| Formula | Symmetry | Case | lab value | Functional | Remark | Result |
|---|---|---|---|---|---|---|
| NiTiGe | #62 | ε_biax = -1.2% in the (010) plane | - | DFT (PBEsol) | - | calculated VBM–CBM gap 0.00 eV |
| W2NbTa | #12 | C2/m ordering, 67% unlike pairs | - | DFT (PBEsol) | - | density of states within about 0.4 eV of the Fermi energy 0.662 states/eV per atom; energy relative to the ordered P2/m structure -4.681 meV per atom |
| InTe | #194 | - | InTe (tetragonal, I4/mcm): electron mass = 0.09 m_e | r2SCAN+rVV10 | - | me* 0.27 m0 |
| Zn5Ca | #191 | - | - | RPBE | - | density of states within about 0.2 eV of the Fermi energy 0.361 states/eV per atom |
| PtSe | #225 | - | - | PET-MAD-S 1.6 (machine-learned potential) | - | formation energy from the elements -0.07 eV atom⁻¹ |
| PbInTe | #166 | - | - | SevenNet-l3i5 (machine-learned potential) | doubtful: it includes the strain energy of another functional's geometry | formation energy from the elements -0.11 eV atom⁻¹ |
| cubic PbHfO3 | Pm-3m | - | PbHfO3 (Pbam): volume = 14.10 Å³/atom (100 K, diffraction) | MS2 | - | average volume per atom 14.0 Å3/atom |
| B6NP3Sb2 | P3m1 | - | - | MACE-MPA-0 (machine-learned potential) | without LO-TO splitting | top zone-centre optical mode 847 cm^-1 |